DFT results

Formula & Space group & Functional & Elastic constant C33 [GPa] & Elastic constant C44 [GPa] & Elastic constant C66 [GPa] & measured \\
\hline
hcp Sc & P63/mmc, hexagonal & HSE06+D3 & 156 & 44.0 & 38.4 & C33 = 105.1 GPa (α, close-packed hexagonal, single crystal, 300 K), C44 = 27.7 GPa (hcp, single crystal, 298 K), C66 = 29.8 GPa (hcp, 300 K) \\
CuMnO2 & C2/m, monoclinic & PBE+U & 338 & 28.7 & 39.0 & - \\
nickelphosphide (Ni3P) & - & DFT-HSE06 & 309 & 77.6 & 83.0 & - \\
β-brass (CuZn) & Pm-3m, cubic & BLYP & 93.6 & 59.3 & 59.3 & C44 = 82.4 GPa (bcc, single crystal, ordered) \\
NaMnF3 & Pnma & HSE06+D3 & 97.8 & 23.0 & 28.3 & - \\
chalcopyrite ZnSnAs2 & - & rev-vdW-DF2 & 84.1 & 40.4 & 40.6 & - \\
antifluorite Mg2Pb & - & OFR2 & 75.8 & 35.8 & 35.8 & C44 = 30.9 GPa \\
rhodochrosite (MnCO3) & - & r2SCANh & 130 & 44.2 & 64.1 & C33 = 133 GPa (Brillouin scattering), C44 = 44.5 GPa (Brillouin scattering), C66 = 66 GPa (Brillouin scattering) \\
zinc-blende CdSe & - & BLYP & 50.5 & 21.3 & 21.3 & - \\
antifluorite Na2S & - & OFR2 & 61.4 & 19.1 & 19.1 & C44 = 21.3 GPa (antifluorite) \\
Tl3AsSe3 & R3m & revPBE+D3 & 35.5 & 8.9 & 11.5 & C33 = 37.2 GPa (acoustic velocity), C44 = 8.15 GPa (acoustic velocity) \\
B1 SrSe & - & BEEF-vdW & 88.4 & 21.4 & 21.4 & - \\
Cs2AgBiCl6 double perovskite & Fm-3m & r2SCAN+D4 & 49.4 & 9.0 & 9.0 & C44 = 8.55 GPa (single crystal, 293 K, Brillouin light scattering) \\
BaV2O6·H2O & P212121, orthorhombic & SCAN & 33.5 & 15.3 & 27.6 & - \\
rock-salt TiC & Fm-3m, cubic & r2SCAN+D3 & 554 & 191 & 191 & C44 = 175 GPa \\
B20 CoSi & - & vdW-DF-cx & 393 & 126 & 126 & C44 = 115.9 GPa (single crystal, 300 K) \\